Simulation summary

According to r2SCAN, Mg2LaAs2 in P-3m1 has a density of states within about 0.2 eV of the Fermi level of 0.359 states/eV per atom, a shear modulus (Hill average) of 41.78 GPa, a Young's modulus (Hill average) of 103.7 GPa, an elastic constant C11 of 116.7 GPa, an elastic constant C12 of 41.45 GPa and an elastic constant C13 of 42.99 GPa.
At the HSE06 level, Ti6AgAl in No. 187 (remark: doubtful: the average over energy may be far from the value at the Fermi level itself, and can even change the other way) shows a density of states within about 0.2 eV of the Fermi level of 0.998 states/eV per atom.
At the PBEsol level, TiCoCuIn in F-43m shows a density of states within about 0.2 eV of the Fermi level of 0.962 states/eV per atom, a mean Fermi velocity of 2.360 10⁵ m/s, a shear modulus (Hill average) of 43.02 GPa, a Young's modulus (Hill average) of 118.4 GPa, an elastic constant C11 of 197.3 GPa and an elastic constant C12 of 140.2 GPa.
At the MS1 level, ZrTa2Nb3 in No. 123 shows a density of states within about 0.2 eV of the Fermi level of 1.464 states/eV per atom.
At the r2SCAN-L level, Pd2Al in No. 36 (on the lattice of Au2Al) shows a density of states within about 0.2 eV of the Fermi level of 0.369 states/eV per atom.
According to optB88-vdW, ZrPtPdZn in No. 44 (on the lattice of ZrPtNiZn) has a density of states within about 0.2 eV of the Fermi level of 0.576 states/eV per atom and a mean Fermi velocity of 4.746 10⁵ m/s.
At the LDA level, L12 Fe3Ge (+0.8% biaxial strain in the (001) plane) shows a density of states within about 0.2 eV of the Fermi level of 0.939 states/eV per atom, a mean Fermi velocity of 2.125 10⁵ m/s, a spin polarisation near the Fermi level of -67.65 % and a largest spin moment on one atom of 2.168 μB. Experiment gives unstrained Fe3Ge (Pm-3m) an ordered moment of 2.2 μB (for Fe, magnetization and Mossbauer spectroscopy).
According to SCAN+rVV10, NbCoGa2 in No. 123 (-3% uniaxial strain along [100], other dimensions held) has a density of states within about 0.2 eV of the Fermi level of 0.380 states/eV per atom, a mean Fermi velocity of 5.044 10⁵ m/s, a spin polarisation near the Fermi level of -1.53 % and a largest spin moment on one atom of 0.813 μB.
According to PBEsol, Mg2NiAg in No. 225 has a density of states within about 0.2 eV of the Fermi level of 0.430 states/eV per atom, a mean Fermi velocity of 7.960 10⁵ m/s, a shear modulus (Hill average) of 31.91 GPa, a Young's modulus (Hill average) of 84.95 GPa, an elastic constant C11 of 99.56 GPa and an elastic constant C12 of 76.00 GPa.
According to SOGGA, Ni6Ge2Si in No. 174 has a density of states within about 0.2 eV of the Fermi level of 0.389 states/eV per atom.
At the HSE12s level, ZrNbVN3 in No. 8 (on the lattice of TaNbVN3) shows a density of states within about 0.2 eV of the Fermi level of 0.443 states/eV per atom.
At the r2SCAN level, Ti2ZnN in No. 194 (-2.4% uniaxial strain along [1-100]) shows a density of states within about 0.2 eV of the Fermi level of 0.544 states/eV per atom, an energy relative to the unstrained cell of 6.978 meV/atom and a uniaxial stress, positive in tension of -6.854 GPa.
According to HSE06, FeIr2Al3 in No. 123 has a density of states within about 0.2 eV of the Fermi level of 0.169 states/eV per atom and a largest spin moment on one atom of 0.139 μB.
According to optB86b-vdW, Ta6RuCo in Pm-3 has a density of states within about 0.2 eV of the Fermi level of 0.705 states/eV per atom.
At the mBEEF level, CMo2 in No. 164 (-0.75% biaxial strain in the (10-10) plane) shows a density of states within about 0.2 eV of the Fermi level of 0.441 states/eV per atom, a mean Fermi velocity of 6.748 10⁵ m/s, an energy relative to the unstrained cell of 2.599 meV/atom and a mean in-plane stress, positive in tension of -4.475 GPa.
According to LDA, Ta2Nb in No. 139 has a density of states within about 0.2 eV of the Fermi level of 1.351 states/eV per atom, a mean Fermi velocity of 4.997 10⁵ m/s, a shear modulus (Hill average) of 56.75 GPa, a Young's modulus (Hill average) of 156.2 GPa, an elastic constant C11 of 297.8 GPa and an elastic constant C12 of 164.1 GPa.
According to MS-PBEl, RuRh2In in No. 225 has a density of states within about 0.2 eV of the Fermi level of 1.248 states/eV per atom, a mean Fermi velocity of 2.146 10⁵ m/s, a spin polarisation near the Fermi level of -62.85 % and a largest spin moment on one atom of 2.133 μB.
According to HSE06, VRh3 in No. 221 has a density of states within about 0.2 eV of the Fermi level of 0.393 states/eV per atom and a mean Fermi velocity of 6.317 10⁵ m/s.
At the optB88-vdW level, ScHfMo4 in No. 216 shows a density of states within about 0.2 eV of the Fermi level of 0.744 states/eV per atom.
At the TM level, HfZrC2 in Pmmn shows a density of states within about 0.2 eV of the Fermi level of 0.143 states/eV per atom.
According to r2SCAN, V4NiPd in No. 65 (+3% biaxial strain in the (001) plane) has a density of states within about 0.2 eV of the Fermi level of 1.073 states/eV per atom, an energy relative to the unstrained cell of 11.48 meV/atom and a mean in-plane stress, positive in tension of 5.031 GPa.
At the BLYP level, Ge in P21/m shows a density of states within about 0.2 eV of the Fermi level of 0.024 states/eV per atom.
According to HSE12, V2Ru3Zn in P4/mmm (-2.4% uniaxial strain along [001]) (remark: doubtful: the k-mesh, or the interpolation on it, may be too coarse) has a density of states within about 0.2 eV of the Fermi level of 0.262 states/eV per atom.
According to r2SCAN+SOC, VCu3 in Pm-3m (on the lattice of VIr3) has a density of states within about 0.2 eV of the Fermi level of 0.553 states/eV per atom, a largest spin moment on one atom of 2.450 μB and a largest orbital moment on one atom, in size of 0.015 μB.